* barium strontium zinc oxide (Ba2SrZn3O6) in #5: SevenNet-l3i5 (machine-learned potential) mean atomic volume 17 Å3/atom
* Mn in #225: LDA mean atomic volume 10 Å3/atom; vs experiment: Mn (I-43m): volume = 12.21 Å³/atom (298 K, diffraction)
* Cs2SCl4Br2 in #139: HSE06 mean atomic volume 33 Å3/atom
* lithium barium aluminum antimonide (LiBaAlSb2) in #119: MACE-MPA-0 (machine-learned potential) mean atomic volume 28 Å3/atom
* intermetallic TiIrAl4 in #65: LDA mean atomic volume 18 Å3/atom
* intermetallic BaPt2Li4 in #139: mBEEF mean atomic volume 17 Å3/atom
* Au2ZnSiTe4 in #82: PET-OMat-S (machine-learned potential) mean atomic volume 30 Å3/atom
* sodium sulfide (NaS3) in #44: r2SCAN mean atomic volume 23 Å3/atom